Calculated properties

LaCoNiAs$_2$ (lanthanum cobalt nickel arsenide) (I$\bar{4}$m2, tetragonal), -3% [001] uniaxial strain, lateral dimensions fixed | PBEsol+SOC | magnetic moment per atom: 0.1 μB per atom
intermetallic CaPdAl$_6$ (P4/mmm, tetragonal), -2.4% equibiaxial strain in (001), other strain components zero | r²SCAN | lowest zone-center optical phonon frequency (negative if imaginary): 118.2 cm-1
Co$_2$CaSiGe (I4mm, tetragonal) | vdW-DF-cx | E$_f$: -0.6 eV/atom
Pt$_3$TiZr$_2$GeSi$_2$ (Imm2, orthorhombic) | PBEsol+DMFT | largest local d moment surviving at long times in the paramagnet: 0.000 μB | maximum instantaneous local moment of a d shell: 1.560 μB
mercury(II) selenide (HgSe) (P3$_2$21, trigonal), -2.25% uniaxial strain parallel to [1$\bar{1}$00] | SevenNet-l3i5 (machine-learned potential) | mean atomic volume: 29 A^3/atom [experiment: unstrained HgSe (F-43m): volume 28.07 Å³/atom (diffraction)]
calcium hexafluoroplumbate(IV) (CaPbF$_6$) (Fm$\bar{3}$m, cubic), P = 4 GPa | SG4 (remark: without LO-TO splitting) | highest-frequency Γ mode without LO–TO splitting: 611 cm-1
TlKHgTe (thallium potassium mercury telluride) (F$\bar{4}$3m, cubic) | PET-OMat-S (machine-learned potential) (remark: without LO-TO splitting) | highest-frequency Γ mode without LO–TO splitting: 103 cm-1
Ba$_2$MgAl$_2$As$_4$ (barium magnesium aluminum arsenide) (C2/m, monoclinic) | HSE | calculated electronic band gap: 0.9 eV